Calculated properties

crystal & space group & theory & result & measured \\
\hline
ThSi2 & P6/mmm & PBE0 & length of lattice vector a 4.104 Å; unit cell dimension c 4.156 Å & a = 4.136, c = 4.126 Å (AlB2 type, high-temperature phase) \\
rhombohedral BiFeO3 & R3c & AM05 & isotropic shear modulus 33.6 GPa; aggregate Young's modulus 91.2 GPa; Poisson coefficient ν in the isotropic approximation 0.357; elastic stiffness coefficient c11 211 GPa; elastic stiffness coefficient c12 125 GPa; elastic stiffness coefficient c13 51.1 GPa & C11 215 GPa (by acoustic pump-probe spectroscopy, on a single crystal) \\